Benchmark for SrNi4Sn2 (I4/mcm)

### Lattice constant a
| source | value | notes |
|---|---|---|
| DFT (PBE) | 7.894 Å | calculated |
| r2SCAN meta-GGA | 7.835 Å | calculated |
| measured | 7.892 Å | cell quoted from ICSD entry 418131 |

### Lattice constant c
| source | value | notes |
|---|---|---|
| r2SCAN meta-GGA | 7.726 Å | calculated |
| DFT (PBE) | 7.784 Å | calculated |
| measured | 7.748 Å | cell quoted from ICSD entry 418131 |